crystal	space group	case	functional	remark	result	experiment
HgMgSeTe	Pmn21	-	PET-OMat-S (machine-learned potential)	-	volume 31.7 Å³/atom	-
MnCN2	R-3m	-	DFT (r2SCAN)	-	net moment 0.00 μB/atom	-
Pb2CaB6O12	R-3	(0001) plane strained biaxially by -0.75%	hybrid DFT (HSE06)	-	calculated band gap 5.59 eV	-
Y6Au4AlGa	Fmmm	-	hybrid DFT (HSE06)	-	calculated band gap 0.00 eV	-
MnSb	Cmcm	-	DFT (PBEsol)	-	density 7.801 g/cm³; mean distance to the nearest neighbour 2.677 Å; lattice constant a 3.987 Å; lattice constant b 6.913 Å; lattice constant c 5.458 Å; mean distance from the Sb site to its 8 nearest neighbours 2.900 Å	MnSb (P63/mmc): density = 6.9 g/cm³
WHfS2Te2	P-3m1	at p = 4.5 GPa	DFT (LDA)	-	density of states within about 0.4 eV of the Fermi level 0.425 states/eV per atom	-
Lu6TaO12	R-3	-	MACE-MPA-0 (machine-learned potential)	without LO-TO splitting	top optical phonon 730 cm-1	-
Ir2CoAl4	P4/mmm	on the lattice of Cu2CoAl4	DFT (r2SCAN)	-	transverse speed of sound in a polycrystal 2.851 km/s; elastic Debye temperature 399.5 K	-
Ti2CrCN2	Fmm2	-	r²SCAN+rVV10	doubtful: it includes the strain energy of another functional's geometry	energy of formation -1.35 eV/atom	-
In6GaAs2Sb5	R3m	-	DFT (r2SCAN)	-	lattice constant a 4.511 Å; lattice constant c 77.39 Å; density 5.542 g/cm³; mean distance to the nearest neighbour 2.723 Å	-
Co5Ni2Si2Ge2	P3m1	-	DFT (PBEsol)	-	net moment 0.03 μB/atom	-
FePd4In5	P4/mmm	-	DFT (PBEsol)	-	net moment 0.18 μB/atom	-
Mn6Te5S	R3	ε_[11-20] = +0.8%, uniaxial	hybrid DFT (HSE06)	-	net moment 0.00 μB/atom	-
Al3N2Sb	Immm	-	MVS	-	calculated band gap 0.00 eV	-
KNbN2	Fd-3m	-	DFT (PBEsol)	-	bulk modulus 98 GPa	-
Zr2Cr2CN3	Imm2	spin-paired calculation	DFT (r2SCAN)	doubtful: it includes the strain energy of another functional's geometry	energy relative to the ferromagnetic start 147.9 meV per Cr atom	-
Sc4FePt	P4/mmm	-	DFT (r2SCAN)	doubtful: it includes the strain energy of another functional's geometry	energy of formation -0.39 eV/atom	-
Ta2Cr3C2N3	P3m1	(0001) plane strained biaxially by -0.75%	SCAN+rVV10	-	volume 9.1 Å³/atom	-
LiGeBiSe3	Pm	-	r²SCAN+rVV10+SOC	doubtful: it includes the strain energy of another functional's geometry	energy relative to the P3m1 order with 33% unlike pairs 7.294 meV/atom	-
ZnTiO3	Pnma	constrained to the CdTiO3 lattice	DFT (PBEsol)	doubtful	mean electron mass 1.00 m_e	-
Mo4Cu3	Fmmm	ε_[001] = +2.4%, uniaxial	DFT (r2SCAN)	-	density of states within about 0.2 eV of the Fermi level 0.627 states/eV per atom; energy relative to the unstrained cell 3.563 meV/atom; uniaxial stress, positive in tension 3.355 GPa	-
Zr2WSi2	P4/mbm	+2.4% biaxial strain parallel to (001), zero out-of-plane strain	TM	-	reflectance at 589 nm 50.90 %; refractive index at 589 nm 3.543; extinction coefficient at 589 nm 2.868; refractive index at 193 nm 2.143; extinction coefficient at 193 nm 2.575	-
BeCd6S7	R3m	-	DFT (r2SCAN)	-	volume 23.9 Å³/atom	-
ZnIn2SnO6	R3	-	AM05	-	mean electron mass 0.17 m_e	-
LuPt2Al2	P4/nmm	-	DFT (LDA)	doubtful: it includes the strain energy of another functional's geometry	energy of formation -1.05 eV/atom	-
Ta2MoRu8Ni	P3m1	-	DFT (PBEsol)	-	energy of formation 0.10 eV/atom	-
Li5HF4	R-3m	-	vdW-DF	doubtful: it includes the strain energy of another functional's geometry	energy of formation -2.66 eV/atom	-
TaNbSe8	P422	-	DFT (LDA)	-	density of states within about 0.2 eV of the Fermi level 0.257 states/eV per atom	-
MoCrSb4	Cm	+2.4% biaxial strain parallel to (001), zero out-of-plane strain	hybrid DFT (HSE06)	-	net moment 0.00 μB/atom	-
Zr2Co2Ag	P4/mbm	-	DFT (PBEsol)	-	lowest optical phonon at the zone centre (negative if imaginary) 97.99 cm⁻¹	-
PbSnO3	I4/mcm	-0.75% biaxial strain in the (001) plane	hybrid DFT (HSE06)	-	volume 13.3 Å³/atom	unstrained PbSnO3 (Fd-3m): volume = 15.39 Å³/atom (diffraction)
Cl	Cmce	-	GW (G0W0@HSE06)	-	calculated smallest direct gap 7.038 eV	-